SnSiGe2(010) surface (space group Imm2), H-terminated 13.6 Å slab; hybrid DFT (HSE06); calculated lowest direct band-gap energy E_dir 0.473 eV
Cs2HfCl4Br2 (space group C2/m); PET-MAD-S 1.6 (machine-learned potential); B0 13 GPa
In (space group Im-3m); DFT (r2SCAN); volume 26.7 Å3/atom [measured: In (I4/mmm): volume = 26.02 Å³/atom (diffraction)]
Ca3Mg2Ag (space group P4/mmm); DFT (PBEsol); density of electronic states g(E) within roughly 0.4 eV on either side of the Fermi level 0.778 states/eV per atom
Rb2KRhCl6(10-10) surface (space group P-3m1), film thickness 12.1 Å; r2SCAN+rVV10+SOC; conduction band minimum below the vacuum level 3.33 eV
Y7LuC3N (space group R3m); DFT (PBEsol); ΔEf -0.56 eV atom⁻¹
PbHgZnS3 (space group C2); DFT (r2SCAN); me* 0.49 m_e
Sn3O4 (space group P21/c), Pb replacing Sn (3-fold site), on 1 of 12 sublattice sites; HSE12; calculated largest eigenvalue gap in the neighborhood of the Fermi level 2.824 eV; calculated gap between the highest occupied and lowest unoccupied levels 2.824 eV [measured: Sn3O4 (P21/c): band gap = 2.61 eV (nanostructure, diffuse reflectance)]
CsSnF2Br(010) surface (space group Cm), film thickness 10.7 Å; DFT (LDA); ionisation energy 5.89 eV
CrFe3Sb4 (space group P-3m1); PBEsol+DMFT; calculated VBM–CBM gap 0.00 eV
CsI2Br(001) surface (space group Pnma), film thickness 9.7 Å; DFT (r2SCAN); conduction band minimum below the vacuum level 3.96 eV
MgYRh (space group Pnma); DFT (PBEsol); ΔEf -0.61 eV atom⁻¹
Ti2Pd2InGa (space group P-6m2), Mg replacing Ti, on 1 of 12 sublattice sites; DFT (r2SCAN); density of electronic states g(E) within roughly 0.4 eV on either side of the Fermi level 0.622 states/eV per atom
SrV3O8(110) surface (space group C2/m), film thickness 14.0 Å; DFT (r2SCAN); surface energy 1.00 J/m²
ScTiNi2(110) surface (space group P4/mmm), film thickness 4.3 Å; MACE-MPA-0 (machine-learned potential); surface energy 1.24 J/m²
Mg3Ru(100) surface (space group I4/mmm), film thickness 10.2 Å; hybrid DFT (HSE06); calculated VBM–CBM gap 0.00 eV
MgZr3C2 (space group P63/mmc), neutral native C interstitial, cell size N_atoms = 36; DFT (LDA); density of electronic states g(E) within roughly 0.4 eV on either side of the Fermi level 0.525 states/eV per atom
HfTiC2 (space group P4/nmm), neutral Hf vacancy, 32-atom supercell, elemental reference states; OFR2 (remark: doubtful: it includes the strain energy of another functional's geometry); E_form 9.10 eV
NiO (space group R-3m), Si replacing O, on 1 of 32 sublattice sites; DFT (PBEsol); lattice parameter a 2.941 Å; c 7.107 Å; average bond length at the dopant site (6 nearest neighbors) 2.113 Å; change in cell volume per atom 1.495 %
Y2RuAgC (space group P4/mmm), Ta substituting for Y, 1 in 12; HSE03; density of electronic states g(E) within roughly 0.4 eV on either side of the Fermi level 0.366 states/eV per atom
Sc6Zr2O(100) surface (space group C2/m), film thickness 5.8 Å; TM; density of electronic states g(E) within roughly 0.2 eV on either side of the Fermi level 1.165 states/eV per atom
CaLaRh4In2 (space group P-6m2), neutral La antisite on the In site, cell size N_atoms = 32; r2SCAN+SOC; density of electronic states g(E) within roughly 0.4 eV on either side of the Fermi level 0.634 states/eV per atom
Cs4Rb4ZnHgBi4 (space group C2/m); DFT (r2SCAN) (remark: doubtful); directionally averaged hole effective mass (harmonic mean) 1.268 m_e
FeIr3Ag2Rh10 (space group Pmm2), closely spaced impurity pair; hybrid DFT (HSE06); density of electronic states g(E) within roughly 0.4 eV on either side of the Fermi level 0.763 states/eV per atom; spin polarization near the Fermi level -2.64 %; max. atomic spin moment ms 3.650 μB
LaAgSeSO8 (space group P3m1); DFT (r2SCAN); D_calc 4.264 g/cm³; average nearest-neighbor distance 1.717 Å; lattice parameter a 5.356 Å; c 7.615 Å; average distance between S and its 4 nearest neighbours 1.480 Å; average distance between Se and its 4 nearest neighbours 1.651 Å
SrSiO3 (space group Pm-3m), Sn substituting for Si, 1 in 8; rVV10 (remark: doubtful: it includes the strain energy of another functional's geometry); substitutional energy 2.70 eV
Cs2RbAlCl6 (space group Fm-3m), Sr replacing Rb, on 1 of 4 sublattice sites; r2SCAN+D3(BJ); substitutional energy 1.14 eV
Ni5InTe (space group P4/mmm), neutral Te vacancy, 28-atom supercell, elemental reference states; r2SCAN+SOC (remark: doubtful: it includes the strain energy of another functional's geometry); E_form 3.26 eV
Zn7S2Se5 (space group Cm), neutral Se vacancy (site 5 of 5), 42-atom cell, from the pure elements; r2SCAN-L (remark: doubtful: it includes the strain energy of another functional's geometry); E_form 3.48 eV
ScAlGe (space group Cmcm), (010) surface, 19.6 Å film; DFT (LDA) (remark: doubtful: it includes the strain energy of another functional's geometry); surface energy 1.48 J/m²
In3GaSe4Te4 (space group P1); BLYP; directionally averaged hole effective mass (harmonic mean) 0.392 m_e
Ba2PtAl(11-20) surface (space group R3m), film thickness 4.4 Å; hybrid DFT (HSE06) (remark: doubtful); density of electronic states g(E) within roughly 0.2 eV on either side of the Fermi level 0.375 states/eV per atom